CdF2 in Pnma, +2% biaxial strain in the (010) plane by DFT (r2SCAN) → mean atomic volume 12.3 Å³ per atom [observed: unstrained CdF2 (Fm-3m): volume 13.03 Å³/atom (diffraction)]
Zr5NbC2As2 in Amm2, #38 by PET-OMat-S (machine-learned potential) → mean atomic volume 17.0 Å³ per atom
Si2HCl5 in P2_1/c, #14, +2.4% axial strain in the [001] direction by SevenNet-0+D3(BJ) (machine-learned potential) → mean atomic volume 26.8 Å³ per atom
LaRuGeSi in P21/m by DFT (PBEsol) → mean atomic volume 19.2 Å³ per atom
PbZnSe2 in Pmmn by DFT-LDA → mean atomic volume 25.1 Å³ per atom
MoVGaC in P-3m1 by DFT (r2SCAN) → mean atomic volume 12.5 Å³ per atom
C2F4 (TFE) in P2_1/c, #14, under an applied pressure of 2 GPa by r2SCAN+D3(BJ) → mean atomic volume 10.6 Å³ per atom
Pd5Cu in P-62m by MACE-MPA-0 (machine-learned potential) → mean atomic volume 15.1 Å³ per atom
C10H8ClN3 in P-1, #2 by r2SCAN+D3(BJ) → mean atomic volume 10.1 Å³ per atom [observed: volume 10.36 Å³/atom (100 K, diffraction)]
V3SnO8 in P2, +1.5% biaxial strain in the (100) plane by DFT (r2SCAN) → mean atomic volume 10.4 Å³ per atom
Ru3Ni2 in R-3m, #166 by MACE-MPA-0 (machine-learned potential) → mean atomic volume 13.0 Å³ per atom
LiO2Br in Cmcm by MACE-MPA-0+D3(BJ) (machine-learned potential) → mean atomic volume 14.6 Å³ per atom